First-principles data

- LaNiO3 in R-3c: r2SCAN+U (remark: In frozen waves, with the same functional and other k-points, the mode nearest to the one at 80 cm⁻¹ lies at 66, so that frequency is doubtful) pressure dependence ∂νi/∂P of the highest-frequency vibration 7.3 cm-1/GPa, mode Grüneisen parameter of the highest-frequency phonon 2.21, bulk modulus 174 GPa [experiment: bulk modulus 188 GPa (powder, room-temperature measurement)]
- Nb3ZrO6 in R-3, at T = 600 K: DFT-r2SCAN κL along a in a single 100 nm grain 3.3 W/m·K, grain-interior phonon thermal conductivity parallel to b at 100 nm grain size 3.3 W/m·K, intragranular κ_lat along the c axis (grain size 100 nm) 3.8 W/m·K
- ScLaBa3S6 in R-3c, at T = 300 K: r2SCAN+rVV10 third-order force as a percentage of the second-order force for classical thermal displacements 16, percent of heat-carrying phonon scattering due to four-phonon processes 4, coherence contribution to lattice thermal conductivity in percent 10
- SrC2O4·H2O in P-1, positive charge carriers (holes): HSE06 + SOC (remark: The holes are so heavy that they may hop rather than move in bands, which the calculation assumes) S at carrier concentration 1e+18 cm⁻³ and T = 300 K 771 uV/K, S at carrier concentration 1e+19 cm⁻³ and T = 300 K 573 uV/K, S at carrier concentration 1e+20 cm⁻³ and T = 300 K 375 uV/K, S at carrier concentration 1e+21 cm⁻³ and T = 300 K 179 uV/K
- CoGe in Pnma: DFT-r2SCAN mean on-site force constant Φii of Co 180 N/m, mean on-site force constant Φii of Ge 182 N/m
- AlCrW2O8 in P2/c, at 300 K: r2SCAN+U phonon thermal conductivity (κph) 9.7 W/m·K, isotopically pure κph 9.8 W/m·K, κ_lat (grain size 100 nm) 5.9 W/m·K, lattice component of thermal diffusivity 3.4 mm²/s, constant-volume heat capacity 2.87 MJ/(m³ K), heat-capacity-weighted phonon–phonon linewidth in per cent of frequency 1.2
- spinel MnFe2O4 in Fd-3m, Mn 2p3/2 core level: DFT-HSE06 binding energy with respect to the top of the valence band 637.63 eV
- Sn3TeSeS in P21/m, positive charge carriers (holes): r2SCAN + SOC (remark: The undoped crystal's own electrons and holes change the coefficient by 10 μV/K or more up to 10¹⁹ per cm³ at 600 K and up to 10¹⁹ at 900 K, and the second set's often at heavier doping and lower temperature too. Those values, of which some even have their sign reversed, hang on the gap, and on giving electrons and holes the same relaxation time. r2SCAN usually makes a gap too narrow. HSE06 gives these bands a gap of 0.54 eV) S at carrier concentration 1e+18 cm⁻³ and T = 300 K 449 uV/K, S at carrier concentration 1e+19 cm⁻³ and T = 300 K 260 uV/K, S at carrier concentration 1e+20 cm⁻³ and T = 300 K 108 uV/K, S at carrier concentration 1e+21 cm⁻³ and T = 300 K 32 uV/K
- VZr2Ba3O9 in C2/m: r2SCAN+U root mean square displacement (RMSD) of Ba along the crystallographic a axis at 298 K 0.077 Å, r.m.s. amplitude of vibration of barium parallel to the b axis at 298 K 0.076 Å, root mean square atomic displacement (Ba, ∥ c, 298 K) 0.077 Å, root mean square displacement (RMSD) of Zr along the crystallographic a axis at 298 K 0.057 Å, r.m.s. amplitude of vibration of zirconium parallel to the b axis at 298 K 0.055 Å, root mean square atomic displacement (Zr, ∥ c, 298 K) 0.055 Å
- LiAlSi2O6·H2O in P1: DFT-r2SCAN (remark: signs depend on the cell's orientation) d11 coefficient 3.1 pC/N, d12 coefficient -0.1 pC/N, d13 coefficient -1.6 pC/N, d14 coefficient 2.5 pC/N, d15 coefficient -0.8 pC/N, d16 coefficient -1.1 pC/N
- Y2CaO4 in Fd-3m: DFT-r2SCAN mass-specific isochoric heat capacity at 298 K 0.507 J/(g K)
- YbKSiS4 in P21, at T = 300 K: DFT-r2SCAN median heat-carrier MFP 25 nm, median phonon group velocity (heat-carrying modes) 2.1 km s⁻¹, median lifetime of heat-carrying phonons 9.8 ps